In the lab, the (110) surface of K (Im-3m) shows a work function of 2.39 eV (single crystal, (110) face). When the (110) surface plane of bcc K is calculated with r²SCAN+rVV10, the work function is 2.43 eV. We ran r²SCAN+rVV10 on Mn2KSbTe in I4mm and found that its density is 4.64 g/cm³, its energy above competing phases is 6 meV/atom and its cohesive energy is 3.26 eV/atom. We ran r²SCAN+rVV10 on AcLaCl6 in P-1 and found that its density is 4.37 g/cm³, its energy above competing phases is 3 meV/atom and its cohesive energy is 4.91 eV/atom. We ran r²SCAN+rVV10 on AuKI2 in I4/mcm and found that its magnetic moment is 0.00 μB per atom. Experimentally, AgBiCu2I6 (rhombohedral, R-3m) has a band gap of 2.2 eV (film, absorption spectrum). When AgBiCu2I6 in C2 is calculated with HSE06 hybrid DFT, the calculated least direct gap is 2.33 eV. When SnPdTe in Pca2_1 is calculated with r²SCAN+rVV10, the magnetic moment is 0.00 μB per atom. Experiment gives SiC (R3m) a volume of 10.36 Å³/atom (diffraction). When SiC in R-3m is calculated with GGA-PBE, the volume is 10.7 Å³ per atom. When PtLi in P-6m2 is calculated with r2SCAN meta-GGA, the density is 12.34 g/cm³, the energy above competing phases is -72 meV/atom, the cohesive energy is 4.27 eV/atom and the states at Fermi level is 0.28 per eV per atom. When SrP2N4 in Cm is calculated with r2SCAN meta-GGA, the formation energy is -1.04 eV per atom. When Na3SbSe3 in Pm-3m is calculated with r²SCAN+rVV10, the formation energy is -0.87 eV per atom. We ran r²SCAN+rVV10 on GaGeTe in P-3m1 and found that its magnetic moment is 0.00 μB per atom. In the lab, FeF2 (amorphous) shows a saturation moment per atom of 1.3 μB (film, approximate; saturated at high field, below 21 K, magnetization). In the lab, FeF2 (rutile, P42/mnm) shows an ordered moment of 3.93 μB (single crystal, for Fe, high-energy nonresonant magnetic x-ray diffraction). We ran r²SCAN+U+rVV10 on FeF2 in P-31m and found that its largest atomic moment is 3.48 μB, its magnetisation is 0.44 T and its lead of parallel spins over the best other order is -22 meV per magnetic atom. When ScNi4Pb in F-43m (double counting: fixed, kelvin: 600) is calculated with PBEsol+DMFT at 600 K with a fixed double counting, paramagnetic, the paramagnet's gap by DMFT is 0.0 eV, the mass enhancement by DMFT is 1.4, the electronic heat capacity coefficient γ by DMFT, per formula unit is 17.1 mJ/(mol K²), the paramagnet's largest lasting local moment along one axis by DMFT is 0.1 μB and the largest instantaneous local moment along one axis by DMFT is 1.01 μB. We ran r2SCAN meta-GGA on the (20-21) surface plane of MoZrP in P-62m and found that its surface energy is 2.35 J/m². When Be3ZnSe4 in P-43m is calculated with r²SCAN+rVV10, the density is 4.61 g/cm³, the energy above competing phases is 24 meV/atom and the cohesive energy is 3.91 eV/atom. We ran r2SCAN meta-GGA on LiPbOBr in Pnma and found that its volume is 22.7 Å³ per atom. We ran r²SCAN+D3 on SbOCl5 in R3 and found that its calculated least direct gap is 2.27 eV. When Ti2RbOTe2 in P4/mmm is calculated with r²SCAN+rVV10, the bulk modulus is 48 GPa. We ran r²SCAN+U on NaV2O3 in P1 and found that its formation energy is -2.23 eV per atom. We ran r2SCAN meta-GGA on double perovskite Ba2NaIO6 and found that its calculated band gap is 3.26 eV. When Os4Cu3CeO12 in Im-3 is calculated with r²SCAN+U, the shear modulus is 77 GPa and the Young's modulus is 208 GPa. We ran r²SCAN+rVV10 on Cs2KGaF6 in Fm-3m and found that its magnetic moment is 0.00 μB per atom. We ran HSE06 hybrid DFT on NiZnO2 in I4_1/amd and found that its calculated band gap is 3.46 eV. When NaHg2TaBr6 in Fm-3m is calculated with r²SCAN+rVV10, the density is 5.74 g/cm³, the energy above competing phases is 113 meV/atom and the cohesive energy is 2.84 eV/atom. We ran HSE06 hybrid DFT on Hf7O8N4 in P-1 and found that its calculated least direct gap is 4.03 eV. Measurements on CoTi (Pm-3m) find a formation enthalpy of -82.6 kJ/mol, or -0.428 eV/atom (298 K, direct synthesis calorimetry). We ran r2SCAN meta-GGA on CsCl-type CoTi and found that its formation energy is -0.41 eV per atom. When KHSeO3 in P-1 is calculated with GW (G₀W₀@r²SCAN), the calculated band gap is 7.20 eV. When CoNbO4 in C2/m is calculated with r²SCAN+U, the shear modulus is 82 GPa and the Young's modulus is 215 GPa. When Rb2NiPdF6 in Fm-3m is calculated with GGA-PBE, the formation energy is -2.01 eV per atom. We ran GGA-PBE on MgB2O4 in I-4 and found that its calculated least direct gap is 6.83 eV. We ran r2SCAN meta-GGA on Hg6AuTb in Fm-3m (remark: 4f moments left out) and found that its magnetic moment is 0.00 μB per atom. When Sc2Ru3Os in P63/mmc is calculated with r2SCAN meta-GGA, the magnetic moment is 0.00 μB per atom.